Q: What does SevenNet-l3i5 (machine-learned potential) give for AuCu$_{3}$Sn$_{4}$ in #10?
A: The Hill-averaged shear modulus G$_{H}$ is 18.37 GPa and the VRH-averaged elastic modulus E is 50.89 GPa.

Task: estimate the SevenNet-l3i5 (machine-learned potential) result for AuNi$_{2}$Sn in #40.
Answer: Hill-averaged shear modulus G$_{H}$ 22.92 GPa, VRH-averaged elastic modulus E 64.83 GPa, Poisson's ratio (Voigt–Reuss–Hill average) 0.414, polycrystalline longitudinal sound velocity 3.646 km/s, polycrystalline shear wave velocity 1.395 km/s and Θ$_{D}$ (elastic) 189.9 K

Q: What does PBE+D3 give for dimagnesium germanide (Mg$_{2}$Ge) in #225 (in the Mg$_{2}$Sn lattice)?
A: The Hill-averaged shear modulus G$_{H}$ is 27.45 GPa, the VRH-averaged elastic modulus E is 57.62 GPa, the elastic stiffness coefficient c$_{11}$ is 65.49 GPa, the elastic stiffness coefficient c$_{12}$ is -0.76 GPa and the elastic stiffness coefficient c$_{44}$ is 24.20 GPa.
In experiments on unstrained Mg2Ge (Fm-3m), the shear modulus is 46.8 GPa (Voigt average from measured stiffnesses), the C11 is 117.9 GPa (sound velocities), the C12 is 23 GPa and the C44 is 47 GPa (single crystal, 298 K, adiabatic).

Q: What does DFT-LDA give for ordered Sn$_{0.5}$Ge$_{0.5}$Te in #123 (remark: doubtful)?
A: The Hill-averaged shear modulus G$_{H}$ is 36.30 GPa, the VRH-averaged elastic modulus E is 89.14 GPa, the elastic stiffness coefficient c$_{11}$ is 99.61 GPa, the elastic stiffness coefficient c$_{12}$ is 64.99 GPa, the elastic stiffness coefficient c$_{13}$ is 0.55 GPa and the elastic stiffness coefficient c$_{33}$ is 160.1 GPa.

Task: estimate the MACE-MPA-0 (machine-learned potential) result for the indium gallium aluminum oxide InGaAl₂O₆ in R3.
Answer: Hill-averaged shear modulus G$_{H}$ 94.83 GPa, VRH-averaged elastic modulus E 244.8 GPa, elastic stiffness coefficient c$_{11}$ 356.9 GPa, elastic stiffness coefficient c$_{12}$ 149.6 GPa, elastic stiffness coefficient c$_{13}$ 108.5 GPa and elastic stiffness coefficient c$_{33}$ 319.1 GPa

Task: estimate the GFN1-xTB (tight binding) result for CSi$_{3}$ in #160.
Answer: Hill-averaged shear modulus G$_{H}$ 62.08 GPa, VRH-averaged elastic modulus E 157.4 GPa, elastic stiffness coefficient c$_{11}$ 183.5 GPa, elastic stiffness coefficient c$_{12}$ 55.45 GPa, elastic stiffness coefficient c$_{13}$ 72.26 GPa and elastic stiffness coefficient c$_{33}$ 273.5 GPa

Q: What does MACE-MPA-0 (machine-learned potential) give for W$_{2}$Nb$_{2}$GeSi$_{7}$ in #6?
A: The Hill-averaged shear modulus G$_{H}$ is 150.7 GPa and the VRH-averaged elastic modulus E is 370.9 GPa.

Q: What does GGA-PBE give for cassiterite (tin(IV) oxide)?
A: The Hill-averaged shear modulus G$_{H}$ is 84.04 GPa, the VRH-averaged elastic modulus E is 216.7 GPa, the elastic stiffness coefficient c$_{11}$ is 208.9 GPa, the elastic stiffness coefficient c$_{12}$ is 139.7 GPa and the elastic stiffness coefficient c$_{13}$ is 127.1 GPa.
When it is measured, the shear modulus is 98 GPa (polycrystal, ultrasonic), the Young's modulus is 262 GPa (single crystal, Voigt-Reuss-Hill average of ultrasonic elastic constants), the C11 is 261.7 GPa (single crystal), the C12 is 177.2 GPa (single crystal) and the C13 is 155.5 GPa (single crystal).